Calculated properties

crystal  symmetry  case  measured  method  result
Al1 In1 Sb2  R3m, No. 160  under 0.5 GPa  -  PBE  lattice constant a 4.528 Å; lattice constant c 22.20 Å; density 4.871 g/cm³; mean distance to the nearest neighbour 2.729 Å; shortest distance from Al to its first shell of neighbours 2.682 Å; longest distance from Al to its first shell of neighbours 2.740 Å
Al1 In1 P2  R3m, No. 160  under 8 GPa  -  PBEsol  lattice constant a 3.893 Å; lattice constant c 19.10 Å; density 4.048 g/cm³; mean distance to the nearest neighbour 2.341 Å
wurtzite CuCl  P63mc, No. 186  +3% (0001) biaxial strain  unstrained CuCl (cubic, F-43m): density 4.14 g/cm³ (298 K); unstrained CuCl (wurtzite, P63mc): a = 3.91, c = 6.42 Å (298 K)  PBEsol  lattice constant a 3.831 Å; lattice constant c 6.001 Å; density 4.311 g/cm³; mean distance to the nearest neighbour 2.315 Å; shortest distance from Cl to its first shell of neighbours 2.315 Å; longest distance from Cl to its first shell of neighbours 2.316 Å
Ge1 O6 Si2  C2, No. 5  -2.4% (001) biaxial strain  -  PBEsol  lattice constant a 8.451 Å; lattice constant b 4.801 Å; lattice constant c 5.549 Å; density 3.316 g/cm³; mean distance to the nearest neighbour 1.634 Å; shortest distance from Ge to its first shell of neighbours 1.738 Å
ZrNiGe2  Pmn21  -1% biaxial strain in the (010) plane  -  PBEsol  lattice constant a 3.866 Å; lattice constant b 6.020 Å; lattice constant c 5.375 Å; density 7.837 g/cm³; mean distance to the nearest neighbour 2.464 Å; shortest distance from Zr to its first shell of neighbours 2.672 Å
Sr2RuNbO6  P4/mmm  -  -  PBEsol  lattice constant a 3.984 Å; lattice constant c 7.878 Å; density 6.178 g/cm³; mean distance to the nearest neighbour 2.115 Å
HfZr2TiO8  C222  -  -  PBEsol  lattice constant a 5.557 Å; lattice constant b 10.39 Å; lattice constant c 5.563 Å; density 5.552 g/cm³; mean distance to the nearest neighbour 2.005 Å
naquite (FeSi)  -  under 8 GPa  FeSi (cubic, P213) at ambient pressure: a = 4.489 Å, density 6.09 g/cm³ (theoretical density)  PBE  lattice constant a 4.414 Å; density 6.482 g/cm³; mean distance to the nearest neighbour 2.267 Å; shortest distance from Si to its first shell of neighbours 2.267 Å; longest distance from Si to its first shell of neighbours 2.735 Å; change in volume -3.322 %
Mo4SSe7  Pm  -3% biaxial strain in the (001) plane  -  r²SCAN+D3(BJ)  lattice constant a 5.516 Å; lattice constant b 3.186 Å; lattice constant c 13.12 Å; density 6.978 g/cm³; mean distance to the nearest neighbour 2.475 Å; shortest distance from S to its first shell of neighbours 2.384 Å
O6 Sr2 V1 Zr1  P4/mmm, No. 123  +3% (001) biaxial strain  -  PBE  lattice constant a 5.840 Å; lattice constant c 3.991 Å; density 5.044 g/cm³; mean distance to the nearest neighbour 2.167 Å; shortest distance from Sr to its first shell of neighbours 2.872 Å; longest distance from Sr to its first shell of neighbours 2.920 Å
dhcp Ag  -  initial symmetry P63/mmc  a = 2.886, c = 10 Å (diffraction); Ag (phase not stated): density 10.5 g/cm³ (293 K, cubic)  PBEsol  lattice constant a 2.868 Å; lattice constant c 9.355 Å; density 10.75 g/cm³; mean distance to the nearest neighbour 2.866 Å; shortest distance from Ag to another atom 2.866 Å
O2 Pt1  -  two-dimensional crystal  -  PBEsol  lattice constant a 3.115 Å; mean distance to the nearest neighbour 2.027 Å; height between the outermost atoms 1.871 Å